{"formula": "Co₃RuSi₈", "sg": "R3̄m", "xc": "PET-OMat-S (machine-learned potential)", "E_form [eV per atom]": -0.4}
{"formula": "TiZrO₄", "sg": "Cmmm", "case": "uniaxial strain ∥ [001]: +3%", "experiment": "unstrained TiZrO4 (alloy, Pbcn): band gap = 3.65 eV (diffuse reflectance at room temperature)", "xc": "PBE0", "calculated E_g (direct) [eV]": 4.636}
{"formula": "Ca₂H₃NO₆", "sg": "P6̄2m", "xc": "GGA-PBEsol", "remark": "doubtful: the cell is unstable against strain in DFT", "elastic constant C11 [GPa]": 109.5, "elastic constant C12 [GPa]": 68.03, "elastic constant C13 [GPa]": 35.95, "elastic constant C33 [GPa]": 134.9, "elastic constant C44 [GPa]": -987.7, "G_VRH [GPa]": 27.77}
{"formula": "Au4In7Bi", "sg": "Amm2", "xc": "PET-OMat-S (machine-learned potential)", "G_VRH [GPa]": 13.80, "polycrystalline Young's modulus (Hill) [GPa]": 37.74, "ν_VRH": 0.367, "isotropic aggregate V_P [km s⁻¹]": 2.603, "v_t (polycrystal) [km s⁻¹]": 1.192, "Debye temperature from elastic constants [K]": 135.6}
{"formula": "AlTaO4", "sg": "C2/m", "case": "-0.75% biaxial strain in the (001) plane", "xc": "GGA-PBE", "remark": "doubtful", "electron effective mass m* [mₑ]": 1.25}
{"formula": "AlIn₂As₃", "sg": "Cm", "case": "Imm2 ordered phase", "xc": "HSE06@PBE", "calculated band gap [eV]": 0.7}
{"formula": "Cs₂ClBr", "sg": "P4/mmm", "case": "biaxially strained by +1.2% in the (001) plane", "xc": "PBE+D3(BJ)", "remark": "without LO-TO splitting", "highest-frequency Γ mode without LO–TO splitting [cm⁻¹]": 118}
{"formula": "Sn₅Co₆Y₃", "sg": "Immm", "xc": "GGA-PBE", "unit-cell parameter a [Å]": 4.298, "cell length b [Å]": 9.718, "c [Å]": 12.38}
{"formula": "CuAl2-type In₂Ag", "case": "biaxially strained by -0.8% in the (001) plane", "xc": "DFT-LDA", "remark": "doubtful: the k-mesh, or the interpolation on it, may be too coarse", "mean density of states in a window of roughly ±0.2 eV centred on E_F [states/eV per atom]": 0.368, "ΔE vs. the undeformed cell [meV per atom]": 0.849, "mean in-plane stress σ_∥ (positive = tensile) [GPa]": -1.049}
{"formula": "Al2PSb", "sg": "R3m", "case": "at 0.5 GPa", "xc": "GGA-PBE", "remark": "without LO-TO splitting", "highest-frequency Γ mode without LO–TO splitting [cm⁻¹]": 409}
{"formula": "CrIn2TiO6", "sg": "P-6m2", "xc": "DFT-LDA", "mean density of states in a window of roughly ±0.2 eV centred on E_F [states/eV per atom]": 0.320, "spin polarization ratio near the Fermi energy [%]": 26.14, "maximum local spin moment [μB]": 2.659}
{"formula": "AlN", "case": "biaxially strained by +1.5% in the (0001) plane", "experiment": "unstrained AlN (P63mc): band gap = 5.9 eV", "xc": "HSE03", "calculated band gap [eV]": 5.0}